Computed values

Zr5CuP3 in Amm2 / r2SCAN / cell volume per atom: 17 Å3/atom
NaLiGeF6 in R3, #146 / r²SCANh / cell volume per atom: 12 Å3/atom
epsilon-iron(III) oxide-hydroxide in Pmn21, #31 / r2SCAN / cell volume per atom: 8 Å3/atom; vs observed: volume 8.19 Å³/atom (diffraction)
NbRe2Sb in Fm-3m, #225 / r²SCAN+rVV10 / cell volume per atom: 16 Å3/atom
LaScNi2C4 in C2/m / r2SCAN / cell volume per atom: 12 Å3/atom
Rb2BiAuO4 in P-1 / r2SCAN / cell volume per atom: 22 Å3/atom
LiEuOSe in P4/nmm / r2SCAN / cell volume per atom: 18 Å3/atom
Rb2MnCl5 in Cmcm, #63 / r²SCAN+U+rVV10 / cell volume per atom: 28 Å3/atom
BeAl2S4 in I-42m, #121 / r2SCAN / cell volume per atom: 19 Å3/atom
rock salt caesium hydride in Fm-3m, #225 / r2SCAN / cell volume per atom: 32 Å3/atom; vs observed: volume 32.40 Å³/atom (diffraction)
Ba2RhH5 in P4/nmm / r2SCAN / cell volume per atom: 16 Å3/atom
LaCo4Ni in P-6m2, #187 / PBE / cell volume per atom: 15 Å3/atom